Simulation summary

Ni3Sb [Pm-3m, #221] was studied in r2SCAN meta-GGA, where its cell volume per atom equals 12.6 A^3/atom. In the lab, Ni3Sb (Pmmn) shows a volume of 13.02 Å³/atom (diffraction).
Within DFT-LDA, V4NiGaC2 [P-6m2, #187] is found to have a cell volume per atom of 10.8 A^3/atom.
fcc calcium [Fm-3m, #225] (uniaxial strain ∥ [111]: +1.5%) was studied in r2SCAN meta-GGA, where its cell volume per atom equals 43.6 A^3/atom. Experiment gives unstrained Ca (Fm-3m) a volume of 43.63 Å³/atom (299 K, diffraction).
Within PET-OMat-S (machine-learned potential), Mg2NH [R-3m, #166] is found to have a cell volume per atom of 11.1 A^3/atom.
Ag4HfTe3S [Cm] was studied in r2SCAN+rVV10+SOC, where its cell volume per atom equals 27.8 A^3/atom.
In2Al2NP3 [Amm2, #38] (biaxially strained by -3% in the (001) plane) was studied in r2SCAN meta-GGA, where its cell volume per atom equals 19.5 A^3/atom.
Within MS-PBEl, Ag2LuGaSe2Te2 [C2, #5] is found to have a cell volume per atom of 30.3 A^3/atom.
Within DFT (PBEsol), Nb3W2Mo [P2/m] (+0.75% uniaxial strain along [001]) is found to have a cell volume per atom of 16.5 A^3/atom.
PtRh4Ti5 [P4/mmm, #123] was studied in r2SCAN meta-GGA, where its cell volume per atom equals 15.0 A^3/atom.
KLaTi2O6 [C2/m, #12] was studied in HSE06 hybrid DFT, where its cell volume per atom equals 16.8 A^3/atom.
dicopper tin trisulfide [Cc, #9] (P = 6 GPa) was studied in DFT-LDA, where its cell volume per atom equals 18.1 A^3/atom. Measurements on Cu2SnS3 (Cc) at ambient pressure find a volume of 20.06 Å³/atom (293 K, diffraction).
Ba2CdIn [Fm-3m, #225] was studied in r2SCAN meta-GGA, where its cell volume per atom equals 38.4 A^3/atom.
Sn5Ge4Si [R3m] was studied in DFT (PBEsol), where its cell volume per atom equals 28.4 A^3/atom.
Ti3TaAl2C2 [P3m1, #156] was studied in r2SCAN+D3(BJ)-ATM+SOC, where its cell volume per atom equals 13.8 A^3/atom.
GaAlBSb3 [Cm, #8] was studied in DFT (PBEsol), where its cell volume per atom equals 25.1 A^3/atom.
Within DFT (PBEsol), In2NP [P3m1, #156] (biaxially strained by +0.75% in the (0001) plane) is found to have a cell volume per atom of 20.2 A^3/atom.